[r2SCAN+U] orthorhombic DyCrO3: volume = 10.9 Å³ per atom [expt.: volume = 11.01 Å³/atom (diffraction)]
[r2SCAN+rVV10] monoclinic CdSb7As (Cm): net magnetic moment = 0.00 μB per atom
[r²SCAN] tetragonal CdAl2S4 (cadmium aluminum sulfide) (I-42m): volume = 22.5 Å³ per atom [expt.: CdAl2S4 (I-4): volume = 22.82 Å³/atom (diffraction)]
[r2SCAN+rVV10] monoclinic ordered InTeI0.5Cl0.5 (Pm): volume = 36.3 Å³ per atom
[r2SCAN+rVV10] rhombohedral K4CdAs2 (potassium cadmium arsenide) (R-3m): volume = 37.6 Å³ per atom [expt.: volume = 38.42 Å³/atom (diffraction)]
[r²SCAN] trigonal PbZnTe2 (lead zinc telluride) (P3m1): density = 6.69 g/cm³, energy above competing phases = 68 meV/atom, cohesive energy = 2.68 eV/atom
[HSE] monoclinic NaAsSeS (Cc): theoretical band gap = 1.56 eV
[r2SCAN+rVV10] cubic Cs2TiF6 (cesium titanium fluoride) (Fm-3m): highest vibration at Γ, without the longitudinal shift = 594 cm⁻¹, strongest Raman line between 120 and 400 cm⁻¹ = 280 cm⁻¹, scattering efficiency of the strongest Raman line between 120 and 400 cm⁻¹ = 45.1 10⁻⁹ per cm and steradian, scattering efficiency of all the Raman lines between 120 and 400 cm⁻¹, longitudinal ones aside = 45.1 10⁻⁹ per cm and steradian, share of the strongest Raman line between 120 and 400 cm⁻¹ in the spectrum's area = 36 %
[r2SCAN+rVV10 with independent particles and HSE06's gap, at long wavelengths] CsAsH2 (Amm2), gap: HSE06, wavelength: 589, thickness: 500: long-wave refractive index by independent particles = 1.99, long-wave birefringence by independent particles = 0.017
[r²SCAN] tetragonal Rb2AuCl (rubidium gold chloride) (P4/mmm): volume = 32.8 Å³ per atom
[r²SCAN] cubic RbMoO3 (rubidium molybdenum oxide) (Pm-3m): formation energy = -2.12 eV per atom
[r²SCAN] rhombohedral Cs3(PF6)2I (R-3c): density = 3.45 g/cm³, energy above competing phases = 4 meV/atom, cohesive energy = 4.04 eV/atom
[r²SCAN] rhombohedral Mg2PCl (R-3m): formation energy = -1.21 eV per atom
[r2SCAN+U] O3-NaCoO2 (R-3m): formation energy = -1.53 eV per atom
[r²SCAN] orthorhombic Ag5PS4Cl2 (Amm2): electronic permittivity = 5.72, lowest optical vibration = 22 cm⁻¹, highest vibration at Γ, with the longitudinal shift = 525 cm⁻¹, frequency of Ag in step with its own copies = 82 cm⁻¹
[r2SCAN+rVV10] hexagonal KAgTe (potassium silver telluride) (P63/mmc): net magnetic moment = 0.00 μB per atom
[HSE] orthorhombic Sn3OS2 (Cmcm): theoretical least direct gap = 1.21 eV
[HSE] monoclinic RhBr3 (rhodium bromide) (C2/m): theoretical band gap = 2.51 eV
[r²SCAN] orthorhombic Pb2DyTaO6 (lead dysprosium tantalum oxide) (Pnma): formation energy = -2.61 eV per atom
[r2SCAN+rVV10, from the optical spectrum] rhombohedral TaNbCCl2 (R3m): plasma energy of the free electrons = 2.64 eV
[HSE] YAgSe2 (P-421m): theoretical band gap = 1.83 eV
[HSE] monoclinic ordered LiGaTe0.5Se1.5 (C2): theoretical least direct gap = 2.99 eV
[r2SCAN+rVV10 with independent particles and HSE06's gap, at 1064 nm] rhombohedral NaNbTe2 (sodium niobium telluride) (R3m), gap: HSE06, wavelength: 1064, thickness: 500: refractive index at 1064 nm, if that lies below the direct gap = 4.67, birefringence at 1064 nm, if that lies below the direct gap = 2.046
[r²SCAN] rhombohedral CsSnAs3O6 (R3): density = 3.56 g/cm³, energy above competing phases = 92 meV/atom, cohesive energy = 4.09 eV/atom